How well do first-principles methods describe orthorhombic CuTe?

### Density
| source | value | notes |
|---|---|---|
| measured | 7.09 g/cm³ | orthorhombic, 298 K |
| measured | 7.1 g/cm³ | vulcanite, calculated from unit cell, X-ray |
| DFT-r2SCAN | 6.57 g/cm³ | calculated |
| rev-vdW-DF2 | 7 g/cm³ | calculated |
| optB86b-vdW | 7.03 g/cm³ | calculated |
| r²SCAN+D3(BJ) | 7.081 g/cm³ | calculated |
| vdW-DF3-opt2 | 7.06 g/cm³ | calculated |
| r²SCAN+D4 | 6.95 g/cm³ | calculated |
| r²SCAN+rVV10 | 6.99 g/cm³ | calculated |
| DFT-HSE06 | 6.5 g/cm³ | calculated |

### Formation energy
| source | value | notes |
|---|---|---|
| measured | -23.5 kJ/mol, or -0.122 eV per atom | formation enthalpy, give or take 0.016, at 298 K, from the electromotive force of cells |
| measured | -23.19 kJ/mol, or -0.1202 eV/atom | formation enthalpy, powder, 298 K, high-speed emf |
| DFT-PBE | -0.064 eV/atom | calculated |
| PBE+D3 | -0.006 eV/atom | calculated |
| DFT-PBEsol | -0.049 eV/atom | calculated |
| rev-vdW-DF2 | -0.043 eV/atom | calculated |
| DFT-HSE06 | -0.144 eV/atom | calculated |
| vdW-DF2 | -0.015 eV/atom | calculated |
| r²SCAN+D4 | -0.06 eV/atom | calculated |
| the RPA on formation and cohesion (on r²SCAN's orbitals) | -0.1 eV/atom | calculated |
| HSE06+D3 | -0.096 eV/atom | calculated |
| DFT (LDA) | -0.036 eV/atom | calculated |
| DFT-r2SCAN | -0.08 eV/atom | calculated |
| PBE0 | -0.14 eV/atom | calculated |
| optB88-vdW | -0.039 eV/atom | calculated |
| BLYP | -0.072 eV/atom | calculated |

### Cohesive energy
| source | value | notes |
|---|---|---|
| measured | 578 kJ/mol, or 3 eV per atom | heats of formation |
| the RPA on formation and cohesion (on r²SCAN's orbitals) | 2.83 eV/atom | calculated |
| r²SCAN+rVV10 | 3.39 eV/atom | calculated |
| DFT-r2SCAN | 3.16 eV/atom | calculated |

### Volume
| source | value | notes |
|---|---|---|
| measured | 21.37 Å³/atom | diffraction |
| r²SCAN+D4 | 22.84 Å³/atom | calculated |
| revTPSS | 22.26 Å³/atom | calculated |
| DFT (LDA) | 21.17 Å³/atom | calculated |
| DFT-PBE | 25.52 Å³/atom | calculated |
| r²SCAN+rVV10 | 22.71 Å³/atom | calculated |
| optB86b-vdW | 22.58 Å³/atom | calculated |
| vdW-DF-cx | 21.95 Å³/atom | calculated |
| DFT-r2SCAN | 24.14 Å³/atom | calculated |
| PBE0 | 24.31 Å³/atom | calculated |
| rVV10 | 23.67 Å³/atom | calculated |
| r²SCAN+D3(BJ) | 22.41 Å³/atom | calculated |
| vdW-DF2 | 27.12 Å³/atom | calculated |
| DFT-PBEsol | 22.01 Å³/atom | calculated |
| rev-vdW-DF2 | 22.67 Å³/atom | calculated |